Crystal & Symmetry & System & Functional & V/N [Å³/atom] & experiment \\
\hline
strontium lanthanum selenide SrLa$_{2}$Se$_{4}$ & Fd$\bar{3}$m, No. 227 & - & DFT-r2SCAN & 36 & - \\
NbCoPb intermetallic & F$\bar{4}$3m, No. 216 & - & DFT (LDA) & 18 & - \\
indium aluminum selenide InAlSe$_{3}$ & C2/m, No. 12 & P = 3 GPa & SevenNet-l3i5+D3(BJ) (machine-learned potential) & 23 & - \\
scandium indium gallium nitride ScIn$_{4}$GaN$_{6}$ & C2/m, No. 12 & - & PET-OMAD-S (machine-learned potential) & 12 & - \\
calcium thallium tin selenide CaTl$_{2}$SnSe$_{4}$ & I$\bar{4}$2m, No. 121 & - & DFT (LDA) & 26 & - \\
Mg$_{3}$Rh$_{2}$PtIn$_{3}$ intermetallic & P$\bar{6}$2m, No. 189 & - & PET-OMat-S (machine-learned potential) & 18 & - \\
ordered SrPdSb$_{0.5}$As$_{0.5}$ & C2/m, No. 12 & - & DFT-r2SCAN & 26 & - \\
VNi intermetallic & P4/mmm, No. 123 & - & HISS & 11 & - \\
ordered W$_{0.5}$Mo$_{0.5}$Ru$_{3}$ & P$\bar{6}$m2, No. 187 & - & DFT-HSE06 & 14 & - \\
NaGeCl$_{3}$ & R3c, No. 161 & ε$_{biax}$ = +0.75% in the (0001) plane & PET-OMat-S (machine-learned potential) & 32 & - \\
ordered Ba$_{0.5}$Ca$_{0.5}$Ga$_{2}$O$_{4}$ & Imm2, No. 44 & P = 10 GPa & PET-OMAD-S (machine-learned potential) & 13 & Ba0.5Ca0.5Ga2O4 (Imm2) at ambient pressure: volume 14.01 Å³/atom (293 K, diffraction) \\
wurtzite CdSe & P63mc & at 2 GPa & PET-OMat-S (machine-learned potential) & 29 & CdSe (P63mc) at ambient pressure: volume 28.05 Å³/atom (diffraction) \\